Computed values

crystal & symmetry & system & method & remark & highest optical phonon frequency at Γ [cm-1] & experiment \\
\hline
NaInS$_2$ & No. 166 & - & DFT (PBE) & doubtful; without LO-TO splitting & 275 & NaInS2 (rhombohedral layered, R-3m): highest zone-centre phonon 293 cm⁻¹ (film, 300 K, Raman) \\
delta-HfN & - & uniaxial [001] strain of -3% & LAK & without LO-TO splitting & 571 & - \\
AgTl & P4/mmm & - & DFT-LDA & without LO-TO splitting & 107 & - \\
Hf$_3$SiSe$_8$ & No. 12 & - & PET-MAD-S 1.6 (machine-learned potential) & without LO-TO splitting & 304 & - \\